When Cu2In2SeS3 in C2 is calculated with r2SCAN, the calculated E$_{g}$ is 0.29 eV. Measurements on CuInS1.5Se0.5 (alloy, I-42d) find a band gap of 1.3 eV (film, spray pyrolysis).

When O$_{3}$Y$_{2}$ in No. 148 (at 2 GPa) is calculated with HSE06@PBE, the calculated E$_{g}$ is 6.00 eV. Measurements on O3Y2 (Ia-3) at ambient pressure find a band gap of 5.6 eV (approximate).

We ran PBEsol on CdSSeZn in No. 156 (+1.5% biaxial strain in the (11-20) plane) and found that its calculated E$_{g}$ is 0.53 eV. When Cd0.5Zn0.5S0.5Se0.5 (wurtzite, P63mc) is measured, the band gap is 2.43 eV (film, 300 K, optical transmission).

When CsBiNb2O7 in P4/mmm is calculated with HSE06@PBE, the calculated E$_{g}$ is 3.48 eV.

When Cd2PCl in P3m1 (on the lattice of Cd2AsCl) is calculated with r2SCAN, the calculated E$_{g}$ is 0.00 eV.

We ran PBE+D3(BJ) on SnGeSiN4 in Pm and found that its calculated E$_{g}$ is 1.52 eV.

When Br$_{2}$MoO$_{2}$ in No. 9 (+4.5% shear strain between [001] and [010]) is calculated with r2SCAN, the calculated E$_{g}$ is 1.30 eV.

When 1T-HfS2 in P-3m1 is calculated with revTPSS, the calculated E$_{g}$ is 0.87 eV. Experimentally, it has a band gap of 1.9 eV.

When AsCa$_{3}$O$_{8}$P in No. 160 (+3% uniaxial strain along [11-20]) is calculated with HSE06@PBE, the calculated E$_{g}$ is 6.29 eV.

When wurtzite GaP in P63mc (-1.6% uniaxial strain along [0001]) is calculated with r2SCAN, the calculated E$_{g}$ is 1.58 eV. When GaP (P63mc) is measured, the band gap is 2.19 eV (nanostructure, film, 10 K, photoluminescence excitation).

When NiO$_{6}$Sr$_{2}$W in No. 127 is calculated with LDA, the calculated E$_{g}$ is 0.00 eV. Experimentally, NiO6Sr2W (I4/m) has a band gap of 3.17 eV (powder, diffuse reflectance).

When Al$_{2}$Si$_{2}$Sr in No. 164 (at 3 GPa) is calculated with AM05, the calculated E$_{g}$ is 0.00 eV.

We ran vdW-DF-cx on BaHfO$_{6}$Ti$_{2}$ in No. 155 and found that its calculated E$_{g}$ is 0.00 eV.

We ran HSE06@PBE on NbO$_{5}$Ta in No. 10 (+2.4% biaxial strain in the (001) plane, other dimensions held) and found that its calculated E$_{g}$ is 4.41 eV.

We ran PBEsol on BN in No. 216 (at 3 GPa) and found that its calculated E$_{g}$ is 4.29 eV. As measured, BN (zincblende, F-43m) at ambient pressure has a band gap of 6.4 eV (300 K, indirect).

When Al$_{3}$C$_{3}$Sc in No. 194 (+1.5% biaxial strain in the (0001) plane) is calculated with r2SCAN, the calculated E$_{g}$ is 0.18 eV.